{"compound": "C40 CrSi2", "space_group": "P6222", "system": "-1% uniaxial strain along [0001]", "method": "PBEsol", "remark": "without LO-TO splitting", "maximum zone-center phonon frequency (no LO-TO splitting) [cm^-1]": 491, "measured": "unstrained CrSi2 (P6422): highest zone-centre phonon 456 cm⁻¹ (single crystal, 295 K, circularly polarised Raman)"}
{"compound": "LaHgSbS", "space_group": "No. 166", "system": "(0001) plane strained biaxially by -2.4%", "method": "r2SCAN+D3(BJ)", "remark": "doubtful: the gap is so narrow that the bands may be crossed or inverted", "theoretical bandgap energy [eV]": 0.05}
{"compound": "TiMo3Se2Te6", "space_group": "P3m1", "system": "-1.5% biaxial strain in the (0001) plane", "method": "r2SCAN+rVV10", "atomic volume [A^3/atom]": 24.4}
{"compound": "Y₄SnWS₂", "space_group": "No. 10", "method": "PET-OMAD-S (machine-learned potential)", "frequency of the lowest Γ-point optical mode (negative values denote imaginary frequencies) [cm^-1]": -90.89}
{"compound": "Ba₈LaYO₁₀", "space_group": "No. 75", "method": "r2SCAN", "N(E) within ~0.4 eV of EF [states/eV per atom]": 0.215}
{"compound": "Ca₂TiO₄", "space_group": "No. 91", "method": "HSE06", "theoretical bandgap energy [eV]": 4.95}
{"compound": "La₃TiSb₅", "space_group": "No. 193", "system": "-3% [112̄0] uniaxial strain", "method": "MS-PBEl", "remark": "doubtful", "N(E) within ~0.4 eV of EF [states/eV per atom]": 0.401}
{"compound": "Re₂GaC", "space_group": "No. 194", "method": "TASK", "theoretical bandgap energy [eV]": 0.00}
{"compound": "SrMg₂Ti₂O₇", "space_group": "No. 1", "method": "PBEsol", "remark": "doubtful: it relaxed to a cell whose proportions differ from the given one's by over 8%", "theoretical bandgap energy [eV]": 2.05}
{"compound": "Pb₃SiO₅", "space_group": "No. 140", "method": "r2SCAN", "ΔEf [eV/atom]": -1.81}
{"compound": "ZnPtF₆", "space_group": "No. 163", "method": "SevenNet-0 (machine-learned potential)", "atomic volume [A^3/atom]": 12.9, "measured": "ZnPtF6 (R-3): volume 12.37 Å³/atom (diffraction)"}
{"compound": "WMnFeGa", "space_group": "P4222", "system": "at 5 GPa", "method": "LDA", "N(E) within ~0.4 eV of EF [states/eV per atom]": 0.627}
{"compound": "carbon dioxide (CO₂)", "space_group": "No. 136", "system": "under 1 GPa pressure", "method": "PBEsol+D3", "me* [mₑ]": 1.12}
{"compound": "MnFeRhGe", "space_group": "No. 216", "system": "(111) plane strained biaxially by -0.8%", "method": "PBEsol", "N(E) within ~0.2 eV of EF [states/eV per atom]": 0.634, "mean magnitude of the group velocity on the Fermi surface [10⁵ m/s]": 1.795, "degree of spin polarisation around EF [%]": 89.32, "maximum site-projected spin moment [Bohr magnetons]": 2.966, "MAE (positive for easy axis) [meV/atom]": -0.009, "magneto-crystalline anisotropy energy (MAE) per volume (positive values favour an easy axis) [MJ/m³]": -0.123}
{"compound": "Sr₂CaBi₂", "space_group": "No. 36", "system": "under biaxial strain of +3% in the (001) plane, other dimensions fixed", "method": "HSE06", "theoretical bandgap energy [eV]": 0.47}
{"compound": "La₄Pb₂O", "space_group": "No. 139", "method": "r2SCAN", "lattice parameter along the a axis [Å]": 4.863, "lattice constant c [Å]": 17.99, "crystal density [g cm⁻³]": 7.696, "nearest-neighbor distance averaged over all atoms [Å]": 2.894, "shortest La–neighbor distance in the first coordination shell [Å]": 2.431, "longest center-to-vertex distance in the La coordination polyhedron [Å]": 3.990}
{"compound": "Al5PtCo2", "space_group": "I4/mmm", "method": "HSE06", "atomic volume [A^3/atom]": 13.1}
{"compound": "LaMnAl₆", "space_group": "No. 123", "system": "FM spin arrangement", "method": "r2SCAN+rVV10", "N(E) within ~0.4 eV of EF [states/eV per atom]": 0.360, "degree of spin polarisation around EF [%]": -35.03, "maximum site-projected spin moment [Bohr magnetons]": 3.059}
{"compound": "orthorhombic AgCNS", "method": "LDA", "remark": "doubtful: it includes the strain energy of another functional's geometry", "ΔEf [eV/atom]": 0.26, "measured": "AgCNS (C2/c): formation enthalpy 21 kcal/mol"}
{"compound": "NaScPb₂O₆", "space_group": "No. 146", "method": "HSE06", "atomic volume [A^3/atom]": 13.2}
{"compound": "CaSn₂Cu₃O₆", "space_group": "No. 99", "method": "rev-vdW-DF2", "ΔEf [eV/atom]": -1.22}
{"compound": "ScPd₂Al₃", "space_group": "No. 191", "method": "HSE06", "remark": "without LO-TO splitting", "maximum zone-center phonon frequency (no LO-TO splitting) [cm^-1]": 491}
{"compound": "TiPt₂CoGe₂", "space_group": "No. 187", "system": "under 9 GPa pressure", "method": "PBEsol", "volumetric change [%]": -4.263}
{"compound": "NbRh", "space_group": "P4/mmm", "method": "PBEsol", "single-crystal elastic constant C13 [GPa]": 182.9, "single-crystal elastic constant C33 [GPa]": 402.5, "single-crystal elastic constant C44 [GPa]": 119.3, "isotropic Poisson ratio (VRH)": 0.334, "polycrystalline P-wave velocity [km/s]": 5.860, "transverse elastic wave velocity in the polycrystal [km/s]": 2.924}
{"compound": "GaAl3P2As2", "space_group": "Cmm2", "method": "BEEF-vdW", "atomic volume [A^3/atom]": 22.3}
{"compound": "GdCuGe", "space_group": "No. 194", "method": "PET-OMat-S (machine-learned potential)", "remark": "without LO-TO splitting", "maximum zone-center phonon frequency (no LO-TO splitting) [cm^-1]": 227}
{"compound": "SiSSe", "space_group": "Ima2", "method": "rVV10", "me* [mₑ]": 0.74}
{"compound": "beta-vanadium pentoxide", "space_group": "No. 11", "method": "rev-vdW-DF2", "remark": "doubtful", "me* [mₑ]": 1.03}
{"compound": "Fe₃Co₃Pt₂", "space_group": "No. 99", "method": "MACE-MPA-0 (machine-learned potential)", "bulk modulus B [GPa]": 199}
{"compound": "MoTlOCl₄", "space_group": "No. 5", "method": "rev-vdW-DF2", "magnetic moment [Bohr magnetons per atom]": 0.14}
{"compound": "SrAg₄Zn", "space_group": "No. 187", "system": "(0001) plane strained biaxially by +3%", "method": "WC", "N(E) within ~0.2 eV of EF [states/eV per atom]": 0.421}
{"compound": "ZrTi₃B₂", "space_group": "No. 2", "method": "PET-OMat-S (machine-learned potential)", "ΔEf [eV/atom]": -0.50}